First-principles data

Within r2SCAN+rVV10, HfTe [P4/nmm] is found to have a net magnetization of 0.00 μ_B/atom.
Within HSE06, spinel cadmium indium sulfide is found to have a calculated electronic band gap of 2.29 eV. When CdIn2S4 (Fd-3m) is measured, the band gap is 2.35 eV (single crystal, room-temperature optical absorption).
Within r2SCAN, the (0001) surface of AuAgPd₂ [R3m] is found to have a surface energy of 0.98 J/m2.
Within r2SCAN+rVV10, arsenopyrite-type FeSbS is found to have a ρ of 7.12 g/cm³, a formation energy ΔEcp relative to the most competing phases of 66 meV per atom and a cohesive energy of 3.87 eV/atom. In experiments on it, the density is 6.72 g/cm³ (gudmundite).
NZP-type BaTi₄P₆O₂₄ was studied in HSE06, where its calculated electronic band gap equals 4.65 eV.
The point defect Niᵢ in CdI2-type silicon disulfide was studied in the study of a defect (r2SCAN+rVV10, against HSE06's band edges), where its defect formation energy E_f (EF at midgap, most favorable chemical potentials) equals 0.48 eV and its ΔEf of the interstitial (EF at mid-gap, μ of the pure element) equals -0.04 eV.
Within r2SCAN+rVV10, AlScN₂ [Pna2₁] is found to have a modulus of elasticity in shear of 65 GPa and a Young's modulus E of 171 GPa.
Within r2SCAN+rVV10, chalcopyrite silver gallium selenide is found to have a Wulff shape elongation of 1.154, a flatness of the equilibrium crystal shape of 1, a dominant facet family's share of the equilibrium crystal shape (ECS) area of 38 %, an average surface energy γ_avg of the Wulff particle of 0.49 J/m2, an E_f of a 5 nm nanoparticle of -0.418 eV/atom and a Wadell sphericity of the Wulff polyhedron of 0.93.
The (101̄4) surface of NdCsS₂ [R3̄m] was studied in r2SCAN+rVV10 (remark: 4f levels left out), where its semilocal EA equals 2.37 eV and its E_vac − E_VBM (semilocal DFT) equals 4.77 eV.
Within r2SCAN, the (131) surface of CeNiSi2 [Cmcm] is found to have a H adsorption energy (r2SCAN) of -0.30 eV, a CH₃ adsorption energy (r2SCAN) of 0.37 eV and a ΔE(H*) − ΔE(CH₃*) computed with r2SCAN of -0.66 eV.
Al₃Pd₂Eu [P6/mmm] was studied in r2SCAN, where its modulus of elasticity in shear equals 50 GPa and its Young's modulus E equals 130 GPa.
The (001) surface of CdHgMg₂Se₄ [I4̄2m] was studied in r2SCAN+rVV10, where its semilocal EA equals 4.53 eV and its E_vac − E_VBM (semilocal DFT) equals 6.03 eV.
Within r2SCAN+rVV10, HgGd₂O₄ [C2/m] is found to have a modulus of elasticity in shear of 49 GPa and a Young's modulus E of 130 GPa.
BeCu₇ [P4/mmm] was studied in r2SCAN, where its E_f equals -0.02 eV/atom.
The (110) surface of In₃BiSe₂ [I4/mmm] was studied in RPBE, where its work function φ equals 4.09 eV.
Mg₁₂Ba [I4/mmm] was studied in PBEsol, where its E_f equals -0.04 eV/atom.
Within r2SCAN, pseudobrookite-type TiSc₂O₅ is found to have a mean atomic volume of 12.5 A^3/atom.
Within r2SCAN, the (011̄2) surface of Nb₂Mn₂Mg₂O₉ [P3̄c1] is found to have a surface energy of 1.04 J/m2.
Sb₄Te₃ [R3̄m] was studied in r2SCAN+rVV10, where its ρ equals 6.41 g/cm³, its formation energy ΔEcp relative to the most competing phases equals 2 meV per atom, its cohesive energy equals 2.76 eV/atom and its DOS at the Fermi level equals 0.04 per eV per atom.
Within HSEsol, Cd₂₃Mg₈SiSe₃₂ [P4̄2m] is found to have a bandgap calculated with spin–orbit coupling (SOC) of 0.79 eV, a ρ of 5.05 g/cm³ and a formation energy ΔEcp relative to the most competing phases of 43 meV per atom.
The point defect Rh(N) in C₅H₄O₂N₄ [P1̄] was studied in the study of a defect (r2SCAN+rVV10, against HSE06's band edges), where its defect formation energy E_f (EF at midgap, most favorable chemical potentials) equals 2.32 eV.
FeYSi₃ [I4mm] was studied in r2SCAN, where its mean atomic volume equals 15.7 A^3/atom.
The point defect B(Be) in Be₂GeSiAs₄ [I4̄] was studied in a hydrogen-like model (on r2SCAN's band mass) (remark: a hydrogen-like estimate), where its donor level below the CBM (HSE06) equals 0.03 eV and its HSE06-calculated depth ΔE of the deepest defect level from the closer of Ec and Ev equals 0.03 eV.
Within r2SCAN, CeMgRu [C2/m] is found to have a net magnetization of 0.00 μ_B/atom.